First-principles data

crystal	symmetry	system	method	volume [Å³/atom]	measured
CuBiOTe	P4/nmm	+1.5% uniaxial strain along [100]	HSEsol+SOC	19.0	-
TlAsF6	R-3m	-	r2SCAN	15.5	-
Co$_{4}$NbV$_{3}$	I4/mmm	-	HSE06	11.9	-
NaGeSb	P6$_{3}$mc	+1% biaxial strain in the (0001) plane	optB88-vdW	28.5	-
hafnium(IV) nitride (Hf$_{3}$N$_{4}$)	Fd-3m	-	PBEsol	12.9	Hf3N4 (I-43d): volume 10.75 Å³/atom (diffraction)
boron monoselenide (BSe)	R-3m	at 1 GPa	HSE06+D3(BJ)	15.1	-
Y6WO12	R-3	-	HSE06	13.4	volume 13.45 Å³/atom (diffraction)
ZrV2Ru3	P4/mmm	-	r2SCAN	14.8	-
In$_{3}$GaN$_{3}$Sb	Pm	-	BEEF-vdW	20.3	-
Hf2As3S	P4mm	-	r2SCAN	18.5	-
Cu$_{2}$NiSn	P4/mmm	-	MS-B86bl	13.4	Cu2NiSn (Fm-3m): volume 13.26 Å³/atom (diffraction)
Ba$_{2}$CaAl$_{2}$As$_{4}$	C2/m	-	r2SCAN	27.1	-
Ta$_{4}$Al$_{3}$	P6/mmm	-	r²SCAN+SOC	16.5	-
Ag$_{3}$Pt	I4/mmm	-	r2SCAN	16.6	-
Na$_{2}$HfBr$_{2}$I$_{4}$	C2/m	-	PET-OMat-S (machine-learned potential)	41.8	-
D03 triiron aluminide	-	-1% biaxial strain in the (001) plane	SevenNet-0 (machine-learned potential)	11.8	-